According to DFT-HSE06, PrAsO3 (No. 11) (remark: 4f levels left out) has a calculated smallest valence-to-conduction band separation at the same k-point of 3.93 eV.

At the DFT-HSE06 level, LaMgB3O7 (No. 67) shows a calculated smallest valence-to-conduction band separation at the same k-point of 6.10 eV and a calculated SOC-corrected band gap of 6.09 eV.

At the DFT-HSE06 level, CsBiGeS4 (P21/c) shows a calculated smallest valence-to-conduction band separation at the same k-point of 2.76 eV.

According to DFT-HSE06, BaAs2O6 (No. 15) has a calculated smallest valence-to-conduction band separation at the same k-point of 5.00 eV.

According to HSE06+D3, CdInAsS (No. 160) has a calculated smallest valence-to-conduction band separation at the same k-point of 1.00 eV, a calculated SOC-corrected band gap of 0.88 eV, a density ρ of 5.34 g/cm3 and an energy relative to competing phases of 22 meV atom⁻¹.

According to DFT-HSE06, ordered Mg0.75Zn0.25Te (No. 215) has a calculated smallest valence-to-conduction band separation at the same k-point of 2.82 eV and a calculated SOC-corrected band gap of 2.53 eV.

According to DFT-HSE06, CsCdInF6 (Imma) has a calculated smallest valence-to-conduction band separation at the same k-point of 5.41 eV.

According to DFT-HSE06, Zn3Al2Se6 (No. 146) has a calculated smallest valence-to-conduction band separation at the same k-point of 2.80 eV, a calculated SOC-corrected band gap of 2.72 eV, a density ρ of 4.50 g/cm3 and an energy relative to competing phases of 21 meV atom⁻¹.

According to DFT-HSE06, HgHfF6 (No. 148) has a calculated smallest valence-to-conduction band separation at the same k-point of 6.26 eV.

Measurements on InN (F-43m) find a band gap of 0.61 eV (zincblende, direct) and a density of 6.97 g/cm³ (cubic, X-ray). According to DFT-HSE06, InN (No. 216) has a calculated smallest valence-to-conduction band separation at the same k-point of 0.50 eV, a calculated SOC-corrected band gap of 0.50 eV, a density ρ of 6.91 g/cm3 and an energy relative to competing phases of 90 meV atom⁻¹.

At the r²SCAN+rVV10 level, BeZnSi2As4 (No. 82) shows a calculated smallest valence-to-conduction band separation at the same k-point of 1.39 eV.

According to DFT-HSE06, In4Se3S (P63mc) has a calculated smallest valence-to-conduction band separation at the same k-point of 1.28 eV.

According to DFT-r2SCAN, BaZnOS (No. 63) has a calculated smallest valence-to-conduction band separation at the same k-point of 2.96 eV.

According to DFT-HSE06, MgAl2GeN4 (I-42m) has a calculated smallest valence-to-conduction band separation at the same k-point of 4.73 eV and a calculated SOC-corrected band gap of 4.73 eV.

At the DFT-HSE06 level, CdInPSe (No. 160) shows a calculated smallest valence-to-conduction band separation at the same k-point of 1.30 eV and a calculated SOC-corrected band gap of 1.23 eV.

At the PBE0 level, pyrochlore Y2Ge2O7 (Fd-3m) shows a calculated smallest valence-to-conduction band separation at the same k-point of 6.13 eV, a calculated SOC-corrected band gap of 6.02 eV, a density ρ of 5.97 g/cm3 and an energy relative to competing phases of 11 meV atom⁻¹.

At the DFT-HSE06 level, Cd3SiO5 (No. 129) shows a calculated smallest valence-to-conduction band separation at the same k-point of 2.55 eV.

As measured, Hg0.25Cd0.75Te (alloy, F-43m) has an optical gap of 1.15 eV (film, electrodeposited as x = 0.72, annealed at 300 C with Hg loss, optical absorption) and an optical gap of 1.03 eV (film, electrodeposited, annealed at 300 C, optical absorption). According to DFT-HSE06, ordered Hg0.25Cd0.75Te (No. 121) has a calculated smallest valence-to-conduction band separation at the same k-point of 1.15 eV and a calculated SOC-corrected band gap of 0.85 eV.

According to DFT-HSE06, Ba2PbO3 (No. 2) has a calculated smallest valence-to-conduction band separation at the same k-point of 3.72 eV and a calculated SOC-corrected band gap of 3.61 eV.

According to DFT-HSE06, Al4Bi3As (No. 121) has a calculated smallest valence-to-conduction band separation at the same k-point of 0.76 eV.

When Cd0.8Zn0.2Te (alloy, F-43m) is measured, the optical gap is 1.57 eV (300 K, transmission cut-on energy, optical transmission). When Cd0.8Zn0.2Te (alloy, F-43m) is measured, the band gap is 1.57 eV (300 K, optical transmission cut-on). At the DFT-HSE06 level, ordered Cd0.8Zn0.2Te (No. 82) shows a calculated smallest valence-to-conduction band separation at the same k-point of 1.69 eV and a calculated SOC-corrected band gap of 1.39 eV.

At the DFT-HSE06 level, rhombohedral BiFeO3 (R3c) shows a calculated smallest valence-to-conduction band separation at the same k-point of 3.47 eV.

In the lab, Cs2TiCl6 (Fm-3m) shows an optical gap of 2.54 eV (film, optical absorption onset). According to DFT-HSE06, vacancy-ordered double perovskite Cs2TiCl6 has a calculated smallest valence-to-conduction band separation at the same k-point of 3.59 eV and a calculated SOC-corrected band gap of 3.55 eV.

According to DFT-HSE06, Tl2SnAs2O6 (No. 164) has a calculated smallest valence-to-conduction band separation at the same k-point of 3.44 eV.